When TiBiFe2O6 [R3, #146] (uniaxial strain ε = -2.25% along [0001]) is calculated with DFT-PBEsol (remark: not the ground state), the magnetic moment per atom is 0.90 μB/atom. When cubic perovskite SrFeO3 is calculated with DFT (r2SCAN), the magnetic moment per atom is 0.76 μB/atom. As measured, it has a saturation moment per atom of 0.7 μB (in a saturating field, 4 K, pulsed-field magnetization along [111]). We ran DFT-PBEsol on Ba2TiRuO6 [Pmm2, #25] (strained +0.75% in shear between [010] and [100]) and found that its magnetic moment per atom is 0.03 μB/atom. We ran DFT-PBEsol on ZrVN2 [P-3m1] and found that its magnetic moment per atom is 0.05 μB/atom. When ScBi2FeO6 [R3] (+3% biaxial strain in the (0001) plane, other dimensions held) is calculated with PBE0, the magnetic moment per atom is 0.50 μB/atom. When FeCoPt2 [I-4m2] is calculated with DFT-PBE, the magnetic moment per atom is 1.36 μB/atom. When Co2Ni2Cu4Al7 [P3m1, #156] (-3.6% (0001) biaxial strain, out-of-plane dimension fixed) is calculated with DFT-PBE, the magnetic moment per atom is 0.21 μB/atom. We ran DFT (r2SCAN) on a free-standing 2D crystal of Ta3VSe8 (remark: doubtful) and found that its magnetic moment per atom is 0.08 μB/atom.